Simulation summary

ordered PtGe0.5Si0.5 (space group No. 31), (010) plane strained biaxially by +0.75% by PET-MAD-S 1.6 (machine-learned potential) -> atomic volume 16 Å^3/atom
In5GaP6 (indium gallium phosphide) (space group No. 6), under uniaxial strain of -1.5% in the [010] direction by PET-OMat-S+D3(BJ) (machine-learned potential) -> atomic volume 24 Å^3/atom
monoclinic nickel diphosphide, (100) plane strained biaxially by +1.6% by MACE-MPA-0+D3(BJ) (machine-learned potential) -> atomic volume 14 Å^3/atom [experiment: unstrained NiP2 (C2/c): volume = 14.59 Å³/atom (diffraction)]
Cu4In7Sb (copper indium antimonide) (space group No. 160) by DFT-PBE -> atomic volume 22 Å^3/atom
CdSn3S4 (space group P4mm), at 6 GPa by rev-vdW-DF2 -> atomic volume 20 Å^3/atom
Zn4Mg2SSe5 (space group No. 156) by DFT (LDA) -> atomic volume 23 Å^3/atom
BaMgC2O6 (space group R-3c), at 8 GPa by DFT-PBE -> atomic volume 11 Å^3/atom [experiment: BaMgC2O6 (R32) at ambient pressure: volume = 12.21 Å³/atom (diffraction)]
CuCd2ZnO4 (space group P3m1) by MACE-MPA-0 (machine-learned potential) -> atomic volume 14 Å^3/atom
ordered W0.5Mo0.5O3 (space group No. 99) by DFT-PBEsol -> atomic volume 14 Å^3/atom
ordered Zr0.5Ti0.5N (space group No. 123), (110) plane strained biaxially by -1% by DFT-PBEsol -> atomic volume 11 Å^3/atom
TaNbSe5 (tantalum niobium selenide) (space group No. 63), external pressure of 2 GPa by DFT-PBE -> atomic volume 38 Å^3/atom
PtNi2 intermetallic (space group No. 10), (001) plane strained biaxially by +1% by DFT-PBEsol -> atomic volume 12 Å^3/atom
TaMoN2 (tantalum molybdenum nitride) (space group No. 187) by revTPSS -> atomic volume 10 Å^3/atom
cubic CsPbBr3 (space group Pm-3m), -0.8% uniaxial strain along [111] by DFT (r2SCAN) -> atomic volume 42 Å^3/atom [experiment: unstrained CsPbBr3 (Pm-3m): volume = 40.45 Å³/atom (diffraction)]
ordered Sn0.25Si0.25Ge0.5 (space group No. 156), (0001) plane strained biaxially by -1% by DFT (LDA) -> atomic volume 23 Å^3/atom
Ni2Pt2SiGe3 (space group No. 6), under uniaxial strain of -0.5% in the [001] direction by DFT-PBE -> atomic volume 15 Å^3/atom